Computed values

PBEsol predicts that the point defect Cu_Au in PdAu (space group C2/m, no. 12) (1 in 18) has a substitution energy of 0.02 eV. PET-OMat-S (machine-learned potential) predicts that the (110) surface of Ir4CoAl5 (space group P4/mmm) (4.2 Å film) has a surface energy σ of 2.04 J/m². optB88-vdW gives the point defect Ga_Al in YAlGe (space group I4/mmm, no. 139) (1 in 10) (remark: doubtful: it includes the strain energy of another functional's geometry) a substitution energy of 0.11 eV. HSE06 gives BaMg2FeH8 (space group P-3m1, no. 164) a theoretical electronic band gap of 3.56 eV. r2SCAN predicts that Ti2PtAl3 (1 0 0) (space group Cmmm, no. 65) (9.5 Å film) has a DOS within ~0.2 eV of EF of 0.598 states/eV per atom. r²SCAN+D3(BJ) predicts that a two-dimensional structure of CdI2-type HfTe2 (2 layers) has a DOS within ~0.2 eV of EF of 0.168 states/eV per atom. HISS predicts that Mg3VRh4 (10-10) (space group R-3m, no. 166) (5.0 Å film) has a theoretical electronic band gap of 0.00 eV. r²SCAN+SOC predicts that the point defect In_Mg in MgHf2Zr (space group P4mm, no. 99) (1 in 9) (remark: doubtful: it includes the strain energy of another functional's geometry) has a substitution energy of -1.09 eV. HSE06 gives SrAl4O7 (space group C2/c, no. 15) a unit-cell edge length a of 13.08 Å, a lattice constant b of 9.032 Å, a unit cell dimension c of 5.547 Å and an angle β between the conventional lattice vectors a and c of 106.3 °. As measured, it has a = 13.039, b = 9.011, c = 5.536 Å (crystal structure refinement, on the paper's own axes). r2SCAN gives a thin (010)-oriented layer of Fe5Ni (about 15 Å thick ({110} on the underlying cubic axes)) (remark: not the ground state; doubtful: the result may owe much to the strain of another method's geometry) a DOS within ~0.2 eV of EF of 0.740 states/eV per atom, a spin polarisation in the vicinity of the Fermi level of -62.92 % and a maximum site-projected spin moment of 3.031 μB. DD-r²SCANH predicts that a neutral Pb vacancy (site 3 of 3) in Pb6S5Se (space group P-3m1) (36-atom cell) has a theoretical largest eigenvalue gap in the neighborhood of the Fermi level of 0.952 eV. HSEsol predicts that the point defect v_Pd^{0} (site 1 of 4) in TaPd9Zn2 (space group P4/mmm, no. 123) (48-atom cell) has a DOS within ~0.4 eV of EF of 0.482 states/eV per atom. r2SCAN predicts that the point defect v_S^{0} (next to 1 Ag and 3 Ni) in Ni6AgS8 (space group R-3, no. 148) (30-atom cell) has a DOS within ~0.4 eV of EF of 0.538 states/eV per atom. PET-OMat-S (machine-learned potential) predicts that the point defect N_i^{0} in Ba2Rh5Ge4 (space group Fmmm, no. 69) (33-atom cell, from the pure elements) has a formation enthalpy of 0.33 eV. B3PW91 predicts that SnGe2SSe5 (space group Cm, no. 8) has a theoretical electronic band gap of 1.29 eV. PBEsol0 predicts that Cd substituting for Hg (site 2 of 5) in Hg5ZnS6 (space group P3m1) (1 in 20) has a theoretical largest eigenvalue gap in the neighborhood of the Fermi level of 1.234 eV and a theoretical energy separation between the highest filled and lowest empty states of 1.234 eV. WC gives YScAlInN4 (space group P2/m, no. 10) (remark: doubtful) an effective mass of electrons of 0.44 m_0. r2SCAN gives the (001) surface of Mg5Rh6Cu (space group Immm) (6.5 Å film) a surface energy σ of 1.77 J/m². LDA gives the point defect I_Te (site 1 of 3) in TiSn3S4Te4 (space group Cm, no. 8) (1 in 8) a theoretical energy separation between the highest filled and lowest empty states of 0.000 eV. PET-MAD-S 1.6+D3(BJ) (machine-learned potential) gives the (110) surface of CsClF (space group I4/mmm) (6.0 Å film) a surface energy σ of 0.18 J/m². HSE06 predicts that the point defect v_Ni^{0} in HfNi4Si2 (space group P42/mnm, no. 136) (28-atom cell) has a DOS within ~0.4 eV of EF of 0.507 states/eV per atom. r2SCAN predicts that Co2Ni3Cu (space group P-3m1, no. 164) has a net spin moment of 0.95 μ_B/atom. r²SCAN+D3(BJ)-ATM predicts that Sr2TaO4 (space group I4/mmm, no. 139) has an average volume per atom of 14.4 Å3/atom. r2SCAN gives TiVGe (0 0 1) (space group P4/nmm, no. 129) (21.0 Å film) a net spin moment of 0.18 μ_B/atom. r²SCAN+SOC gives Ta4In (0 0 1) (space group I4/m, no. 87) (6.9 Å film) a work function of 3.66 eV. r2SCAN gives Si substituting for As (site 3 of 5) in In4Ga2PAs5 (space group Pmm2) (1 in 10) a substitution energy of 1.70 eV. DD-RSH-CAM gives the point defect Hg_Cu in chalcopyrite CuAlS2 (10% Hg) a theoretical largest eigenvalue gap in the neighborhood of the Fermi level of 2.285 eV, a theoretical energy separation between the highest filled and lowest empty states of 0.854 eV, a total magnetic moment per cell of 1 μB and a maximum site-projected spin moment of 0.283 μB. Measurements on undoped CuAlS2 (chalcopyrite, I-42d) find a band gap of 3.5 eV (direct). r²SCAN+SOC gives CoNi2Se4 (0 0 1) (space group C2/m, no. 12) (5.3 Å film) a DOS within ~0.2 eV of EF of 0.747 states/eV per atom. PBEsol+SOC predicts that RuCo (space group P3m1, no. 156) has a DOS within ~0.4 eV of EF of 1.165 states/eV per atom, a maximum site-projected spin moment of 1.493 μB and a max. abs. orbital moment on a single atom of 0.080 μB. AM05 predicts that the point defect v_Sr^{0} (8-fold site) in Sr4Mg3Al (space group P4/mmm, no. 123) (32-atom cell) has a DOS within ~0.4 eV of EF of 0.789 states/eV per atom. r2SCAN predicts that MgHf2Ir3 (1 0 1) (space group P4/mmm, no. 123) (9.0 Å film) has a work function of 3.69 eV. PBEsol+DMFT predicts that the point defect v_Pd^{0} in PdGaO2 (space group P63/mmc, no. 194) (32-atom cell) has a largest long-lived d-shell local moment in the paramagnetic state of 0.129 μB and an instantaneous d-shell moment (maximum over sites) of 0.935 μB.